Formula, Space group, Case, Method, Remark, Result, measured
SnSiO4, I-4, "(001) biaxial strain, ε = +3%", GAM, -, average volume per atom 19.0 A^3/atom, -
Nb6Cu5Rh, C2/m, -, HSE, -, DOS near EF (about ±0.4 eV) 0.568 states/eV per atom; NbRh–NbCu mixing energy (P2/m endmembers as reference) -5.290 meV/atom, -
Mg2CuGa3, Pmm2, -, r²SCAN, "doubtful: the k-mesh, or the interpolation on it, may be too coarse", cell parameter a 3.164 Å; b lattice parameter 4.312 Å; lattice parameter c 7.466 Å, -
Ga3BN2As2, Cm, -, HSE, -, DOS near EF (about ±0.2 eV) 0.024 states/eV per atom, -
Y2AlSi2, Immm, "(001) biaxial strain, ε = -0.5%", PET-OMAD-S (machine-learned potential), -, average volume per atom 19.7 A^3/atom, unstrained Y2AlSi2 (Immm): volume = 20.17 Å³/atom (diffraction)
Ni3In2Se2 shandite, -, 8 GPa, r²SCAN, -, DOS near EF (about ±0.2 eV) 0.475 states/eV per atom, -
V2Nb3N5, P-6m2, -, GGA-PBEsol, doubtful, intrinsic resistivity at 300 K 30.9 uOhm cm, -
Zr2CrAu, Fm-3m, -, HSE12s, -, Voigt-Reuss-Hill Poisson ratio ν_VRH 0.358; polycrystalline longitudinal sound velocity 4.574 km s⁻¹; aggregate shear-wave velocity VS 2.151 km s⁻¹; θD from elastic constants 273.2 K, -
Rh5Zn, P4/mmm, "(001) biaxial strain, ε = +0.8%", r²SCAN, -, cell parameter a 2.727 Å; lattice parameter c 11.07 Å; ρ_calc 11.69 g/cm^3; nearest-neighbor distance averaged over all atoms 2.661 Å; shortest center-to-vertex distance in the Rh coordination polyhedron 2.643 Å; first-shell Rh bond distance (max.) 2.727 Å, -
Hf2N (dihafnium nitride), I4_1/amd, -, RPA@r²SCAN, -, heat of formation -1.20 eV atom⁻¹, -
CsNaSe, P-6m2, -, r²SCAN, -, hole effective mass (harmonic mean over directions) 0.820 mₑ, -
NbW3, P4/mmm, -, MACE-MPA-0 (machine-learned potential), -, average volume per atom 16.5 A^3/atom, -
Mn2Co2HfZrSi4, C222, -, r²SCAN, -, ρ_calc 7.437 g/cm^3; nearest-neighbor distance averaged over all atoms 2.371 Å; cell parameter a 5.440 Å; b lattice parameter 9.202 Å; lattice parameter c 5.440 Å; mean interatomic distance between cobalt and its 4 nearest neighbouring atoms 2.223 Å, -
NbV5N3, Cm, -, PET-OMat-S (machine-learned potential), -, bulk modulus B0 252 GPa, -
Na2AgAsTe4, I-4, -, MACE-MPA-0 (machine-learned potential), -, average volume per atom 32.6 A^3/atom, -
InGa3P3Sb, Pm, shear strain of +2.25% between the [010] and [100] directions, PBE0, -, calculated Eg 1.23 eV, -
ScZrIr2, P4/mmm, -, HSE, without LO-TO splitting, highest Γ-point phonon frequency 306 cm⁻¹, -
SrLaSi4, I-4m2, -, r²SCAN, -, cell parameter a 4.449 Å; lattice parameter c 13.59 Å; ρ_calc 4.185 g/cm^3; nearest-neighbor distance averaged over all atoms 2.600 Å, -
MgCuF4, P21/c, -, MS2, -, highest spin moment of any atom 0.802 μB, -
Ge4S7O, Cm, -, HSE, -, hole effective mass (harmonic mean over directions) 0.493 mₑ, -
Nb2Ti2CN3, Pm, -, SevenNet-l3i5 (machine-learned potential), -, lowest q = 0 optical phonon frequency ν_opt (minus sign if imaginary) 146.9 cm⁻¹, -
Cu2InAlS4, I-42m, -, HISS, -, calculated lowest direct band-gap energy E_dir 2.439 eV; hole effective mass (harmonic mean over directions) 0.569 mₑ; Hill shear modulus 33.62 GPa; Hill-averaged Young's modulus 88.41 GPa; elastic stiffness coefficient c11 109.9 GPa; elastic stiffness coefficient c12 71.68 GPa, -
ZrRuZn, P-62m, -, GGA-PBEsol, -, elastic stiffness coefficient c33 193.3 GPa; elastic stiffness coefficient c44 58.91 GPa; Voigt-Reuss-Hill Poisson ratio ν_VRH 0.361; polycrystalline longitudinal sound velocity 5.102 km s⁻¹; aggregate shear-wave velocity VS 2.381 km s⁻¹; θD from elastic constants 315.4 K, -
BaRhAl6, P4/mmm, -, PET-OMAD-S (machine-learned potential), -, elastic stiffness coefficient c44 43.60 GPa; Voigt-Reuss-Hill Poisson ratio ν_VRH 0.265; polycrystalline longitudinal sound velocity 5.421 km s⁻¹; aggregate shear-wave velocity VS 3.064 km s⁻¹; θD from elastic constants 373.1 K, -
Pb2CaAsBr2Cl, P4/mmm, -, GGA-PBEsol, doubtful, lowest q = 0 optical phonon frequency ν_opt (minus sign if imaginary) -28.23 cm⁻¹, -
SrCaPt2Ga, Imm2, -, optB88-vdW, doubtful: it includes the strain energy of another functional's geometry, heat of formation -0.94 eV atom⁻¹, -
LaAuAs, P3m1, -, GGA-PBEsol, -, cell parameter a 4.386 Å; lattice parameter c 4.154 Å; ρ_calc 9.858 g/cm^3; nearest-neighbor distance averaged over all atoms 2.759 Å, -
CaBiS2Br, C2/m, "(010) biaxial strain, ε = +2%", GGA-PBEsol, -, average volume per atom 27.3 A^3/atom, -
AgGa4AlTe8, P-42m, -, HSE, -, calculated lowest direct band-gap energy E_dir 1.027 eV, -
Nb2TaMo3, Cmm2, -, r²SCAN, -, ρ_calc 10.83 g/cm^3; nearest-neighbor distance averaged over all atoms 2.734 Å; cell parameter a 3.200 Å; b lattice parameter 4.586 Å; lattice parameter c 13.68 Å; mean Ta-site bond distance (CN = 14) 2.998 Å, -
Li2MgCdAs2, P-4m2, -, MACE-MPA-0 (machine-learned potential), without LO-TO splitting, highest Γ-point phonon frequency 321 cm⁻¹, -
Be2TeO, Cm, -, HLE17, -, calculated Eg 2.98 eV, -